Computed values

PBE+D3 predicts that monoclinic ordered Ba0.6Sr0.4TiO3 (C2/m) (remark: of the electrons alone, at long wavelengths) has a RI of 2.55 and a birefringence δ of 0.00274. Experimentally, Ba0.6Sr0.4TiO3 (alloy, Pm-3m) has a refractive index of 2.2 (film, at 790 nm).
PBE0 predicts that orthorhombic LiCuVO4 (Imma) has a volume of 10.2 Å³/atom. When LiCuVO4 (Imma) is measured, the volume is 10.29 Å³/atom (diffraction).
HSE06 gives spinel CoCr2O4 a calculated smallest direct band-gap energy E_g,dir of 3.92 eV. In the lab, it shows a band gap of 2.5 eV (single crystal, 10 K, optical conductivity onset from reflectivity).
HSE06 gives cubic HoNiSb (F-43m) (remark: 4f levels left out) a calculated smallest direct band-gap energy E_g,dir of 1.54 eV.
PBE+D3 predicts that monoclinic Tl2TeI6 (P2_1/c) has a length of lattice vector a of 7.736 Å, a lattice parameter b of 8.213 Å, a c of 13.593 Å and a beta of 123.98 deg. When it is measured, a = 7.765, b = 8.174, c = 13.756 Å (X-ray powder diffraction, on the paper's own axes).
PBE+D3 gives rock-salt AgBr (Fm-3m) a highest zone-center phonon frequency with LO-TO splitting of 127 1/cm and a zone-center LO phonon frequency of 127 1/cm. In the lab, it shows a zone-centre LO phonon of 138 cm⁻¹ (NaCl type).
PBE+D3 predicts that L21 Cu2NiSn has an enthalpy of formation of 0.02 eV per atom. In experiments on Cu2NiSn (alloy, Fm-3m), the formation enthalpy is -56.39 kJ/mol (298 K, tin solution drop calorimetry).
SCAN predicts that rhombohedral CrBr3 (R-3) has a total magnetic moment per atom of 0.75 μB per atom. Experiment gives it a saturation moment per atom of 0.7125 μB (single crystal, 2 K, magnetometry).
HSE06+D3 predicts that orthorhombic TbMnO3 (remark: 4f levels left out) has a calculated smallest direct band-gap energy E_g,dir of 3.01 eV. Experimentally, it has a smallest direct gap of 1.7 eV (single crystal, 295 K, ellipsometry).
RPBE gives tetragonal ZnTa2O6 (P4_2/mnm) (remark: of the electrons alone, at long wavelengths) a RI of 2.35 and a birefringence δ of 0.0767.
mBJ gives LBO (LiB3O5) (r²SCAN-relaxed geometry) a calculated smallest direct band-gap energy E_g,dir of 9.26 eV. As measured, LiB3O5 (Pna21) has a band gap of 7.75 eV (298 K, direct).
r2SCAN0 gives Ti2GeC MAX phase (P63/mmc) a G (polycrystalline average) of 124 GPa, an E_iso of 303 GPa, a polycrystalline Poisson's ratio ν of 0.222, an elastic modulus C11 of 329 GPa, an elastic modulus C12 of 95.3 GPa and an elastic modulus C13 of 113 GPa.
r2SCAN+D3 gives cubic CoSe2 a site-resolved spin magnetic moment of Co of 1.09 μ_B.
PBE0 gives trigonal Pd3P2S8 (P-3m1) a volume of 25.7 Å³/atom. Experimentally, Pd3P2S8 (P-3m1) has a volume of 22.54 Å³/atom (diffraction).
HSEsol gives triclinic K2Mo2O7 (P-1) a static ε_r of 10.9. As measured, it has a static permittivity of 7.5 (triclinic, ceramic, at microwave frequency).
PBE0 gives cubic CsPbCl3 a volume of 37.1 Å³/atom. In experiments on it, the volume is 35.22 Å³/atom (diffraction).